{"formula": "K2Ag2SeTe", "sg": "P4mm", "xc": "PET-MAD-S 1.6 (machine-learned potential)", "lowest optical phonon at the zone centre (negative if imaginary) [cm⁻¹]": 38.30}
{"formula": "HfTaC2", "sg": "R3m", "xc": "PET-OMAD-S (machine-learned potential)", "lowest optical phonon at the zone centre (negative if imaginary) [cm⁻¹]": 90.86}
{"formula": "NaInB2C2", "sg": "P-3m1", "case": "pressurized to 1.5 GPa", "xc": "PET-OMat-S (machine-learned potential)", "volume [Å³/atom]": 11.0}
{"formula": "HfNbSi4", "sg": "Amm2", "xc": "PBEsol+SOC", "density of states within about 0.2 eV of the Fermi level [states/eV per atom]": 0.467}
{"formula": "K4ZnP2", "sg": "R-3m", "case": "biaxial ε∥ = +0.5%, (0001) plane", "xc": "CHGNet 0.3.0 (machine-learned potential)", "volume [Å³/atom]": 34.0, "experimental value": "unstrained K4ZnP2 (R-3m): volume = 34.53 Å³/atom (diffraction)"}
{"formula": "ordered In0.25Al0.75N", "sg": "Cm", "xc": "PBEsol", "mean electron effective mass [m_e]": 0.24}
{"formula": "LiSnVF6", "sg": "P312", "xc": "r2SCAN", "largest spin moment on one atom [μB]": 1.850}
{"formula": "TiSiO4", "sg": "I41md", "xc": "r2SCAN", "hole mass (harmonic mean over directions) [m_e]": 1.624}
{"formula": "KRbInAgCl6", "sg": "F-43m", "xc": "PBEsol", "volume [Å³/atom]": 27.2}
{"formula": "Gd6Rh7Ga8Sn8", "sg": "Fm-3m", "xc": "PBE+U", "largest spin moment on one atom [μB]": 6.950}
{"formula": "TaW3Ag", "sg": "Cm", "case": "ε_[001] = +2%, uniaxial", "xc": "r2SCAN", "volume [Å³/atom]": 16.7}
{"formula": "α-stannous selenide", "sg": "Pnma", "xc": "HSE06@PBE", "remark": "doubtful: the k-points may have missed a band edge, or a crossing of bands", "calculated band gap [eV]": 1.21, "experimental value": "band gap = 0.9 eV (orthorhombic GeS type)"}
{"formula": "LiInF2", "sg": "P4/mmm", "xc": "HSE06@PBE", "calculated smallest direct gap [eV]": 1.443}
{"formula": "AuCu3-type YIn3", "sg": "Pm-3m", "xc": "LDA", "remark": "without LO-TO splitting", "highest zone-center phonon frequency [cm-1]": 172}
{"formula": "Sc3In2N5", "sg": "R-3m", "xc": "PBE", "formation energy [eV/atom]": -0.97}
{"formula": "MoTa2VO8", "sg": "Cm", "case": "(001) plane strained biaxially by +1%, remaining dimensions unchanged", "xc": "r2SCAN", "calculated band gap [eV]": 0.00}